| compound | space group | functional | result | measured |
|---|---|---|---|---|
| BaIn2I6 | R3 | HSE06 hybrid DFT | calculated E_g 3.06 eV | - |
| Cu2ZnGeSe2S2 | C2 | HSE06 hybrid DFT | calculated smallest valence-to-conduction band separation at the same k-point 1.28 eV; calculated E_gap with SO coupling 1.25 eV; mass density 4.95 g/cm^3; decomposition energy ΔE_d (compound minus competing phases) 11 meV per atom | Cu2ZnGeSe2S2 (alloy, I-4): band gap 1.69 eV (film, external quantum efficiency edge) |
| AgAlGeSe4 | I-4 | r²SCAN+rVV10 | modulus of elasticity in shear 19 GPa; Young's modulus (Y) 49 GPa | - |
| Ag2CdSiTe4 | I-42m | AMSET without the carriers' screening of phonons (r²SCAN's bands fitted to HSE06's, with spin-orbit coupling) | fraction of hole scattering due to polar phonons in the pure crystal at 600 K 94 %; thermoelectric power factor (PF) anisotropy ratio, best/worst axis, with hole doping optimized for the best axis (AMSET, T = 600 K) 1.1; maximum p-type power factor along the best axis at 600 K from AMSET 15.0 μW/(cm K²); hole conductivity σ_p from AMSET (10¹⁹ holes/cm³, 600 K) 52 S/cm; AMSET-calculated mobility at 600 K for a hole concentration of 10¹⁹ cm⁻³ 33 cm²/(V s) | - |
| Cu2TiTe3 | C2/m | r²SCAN+rVV10 | modulus of elasticity in shear 30 GPa; Young's modulus (Y) 75 GPa | - |
| CaMoN3 | C2/m | r2SCAN meta-GGA | average volume per atom 14.0 Å^3/atom | - |
| MnPdO4 | P2/m | r2SCAN meta-GGA | mass density 6.36 g/cm^3; cohesive energy 4.32 eV per atom | - |
| ZnInAlO4 | Cmcm | r2SCAN meta-GGA | magnetization M 0.00 μB/atom | - |
| SrSn3Te4 | Pm | HSE06 hybrid DFT | calculated E_g 0.64 eV | - |
| YTa3O9 | P21/m | r2SCAN meta-GGA | maximum directional lattice thermal conductivity at 300 K from the Boltzmann transport equation with r2SCAN 8.20 W m⁻¹ K⁻¹ | - |
| Al2WO6 | P42/mnm | DD-RSH-CAM with spin-orbit coupling | calculated E_g^dir − E_g (DD-RSH-CAM) 0.00 eV | - |
| ScNiSn | Pnma | r2SCAN meta-GGA | average volume per atom 18.0 Å^3/atom | volume 18.03 Å³/atom (diffraction) |